DFT results

Formula	Symmetry	Method	Remark	Theoretical electronic band gap [eV]	experiment
AuIn7Nb8F48	#148	HSE06	-	3.5	-
Ba3B2N4	#19	HSE06	-	3.6	-
YPt2Ge	#62	r2SCAN+rVV10	-	0.0	-
Y2SiS	#63	HSE06	-	0.0	-
Ti3ON3	#217	HSE06	-	0.0	-
Zr2C	#166	r²SCAN	-	0.0	-
cryolite-type Na3InF6	-	HSE06	-	7.6	-
Zn3AuGaS5	#1	HSE06	-	2.7	-
ScInTe3	#160	HSE06	-	1.0	-
La3AgGeS7	#173	HSE06	-	2.8	band gap 2.5 eV (hexagonal)
K2ZnSe2	#72	DD-RSH-CAM with spin-orbit coupling	-	4.2	band gap 3.4 eV (powder, diffuse reflectance)
Rb2ZrTe3	#14	HSE06	-	0.9	-
Bi7Zn16AlV8O48	#1	HSE06	-	4.0	-
SnHPO3	#9	HSE06	-	4.4	-
BaPdSi3	#107	r²SCAN	-	0.0	-
CaAl2Si2	#164	HSE06 with spin-orbit coupling	-	0.0	band gap 0 eV (CaAl2Si2 type, a metal, no gap)
BiScO4	#13	evGW0	-	3.2	-
zincblende MgSe	#216	an optimally tuned hybrid with spin-orbit coupling	-	4.7	band gap 4.05 eV (zinc blende, 300 K)
LuTa3O9	#11	r²SCAN	-	3.9	-
ordered AgCuAl2Te3.75Se0.25	#1	HSEsol	-	2.1	-
Cu4Hg8Ga3NbS16	I-4	HSE06	-	0.3	-
Mg2CdTeO6	R3	HSE06	-	3.8	-
VIr2Al8	#71	r²SCAN	-	0.0	-
Li3Zn2SbO6	#12	HSE06	-	4.6	-
CuAl2-type FeSn2	-	PBEsol	-	0.0	-
double perovskite Na2LiAlH6	-	HSE06	-	3.8	-
Ca3Pt3Ga	#63	revTPSS	-	0.0	-
Rb16Li7AgAl8H48	#12	r2SCANh	-	3.1	-
CaCu2O4	I41/a	r2SCAN+U	-	1.0	-
CaCrTeO6	P312	HSE06	-	2.8	-
InAsS3	#36	HSE06+D3	-	1.4	-
Ba2TmCl7	#14	HSE06	4f levels left out	6.4	-